DFT results

B1 lead sulfide | PBEsol | atomic volume 26 Å³ per atom; vs expt.: volume 26.06 Å³/atom (250 K, diffraction)
AgSn (P63/mmc) | r2SCAN | atomic volume 23 Å³ per atom
orthorhombic Ti-Nb-Al compound TiNbAl$_4$ (Amm2) | MACE-MPA-0 (machine-learned potential) | atomic volume 16 Å³ per atom
hexagonal titanium molybdenum nitride TiMo$_3$N$_4$ (P-6m2), under biaxial strain of -0.75% in the (0001) plane | PBE | atomic volume 10 Å³ per atom
Al4P3As (Amm2) | PET-OMat-S (machine-learned potential) | atomic volume 22 Å³ per atom
tetragonal BaCaHfZrO$_6$ (I-4), under biaxial strain of -0.5% in the (100) plane | PBEsol | atomic volume 14 Å³ per atom
trigonal silver lithium fluoride Ag$_5$LiF$_6$ (P-3m1), under biaxial strain of -3% in the (0001) plane | PBE | atomic volume 13 Å³ per atom
rhombohedral magnesium zinc oxide MgZn$_2$O$_3$ (R3), pressure: 10 GPa | SevenNet-0 (machine-learned potential) | atomic volume 12 Å³ per atom
orthorhombic hafnium zirconium titanium nitride HfZr$_2$Ti$_2$N$_5$ (Immm), under biaxial strain of +0.5% in the (001) plane | PBEsol | atomic volume 11 Å³ per atom
GeSi5 (I-4m2), at 1 GPa | LDA | atomic volume 20 Å³ per atom
BaHfInSn2 (Cmmm) | PET-OMAD-S (machine-learned potential) | atomic volume 28 Å³ per atom
trigonal hafnium titanium molybdenum nitride HfTi$_2$Mo$_3$N$_6$ (P3m1) | LDA | atomic volume 10 Å³ per atom
orthorhombic Sb$_2$SSeI$_2$ (Pmn2$_1$) | MACE-MPA-0+D3(BJ) (machine-learned potential) | atomic volume 31 Å³ per atom
cubic Sn-Au-In compound Sn$_2$AuIn (Fm-3m) | PBE | atomic volume 25 Å³ per atom
trigonal Hg$_2$SSe (P3m1) | revTPSS | atomic volume 28 Å³ per atom
hexagonal V-Pb compound V$_3$Pb (P6$_3$/mmc) | PBEsol | atomic volume 16 Å³ per atom; vs expt.: V3Pb (Pm-3n): volume 15.04 Å³/atom (diffraction)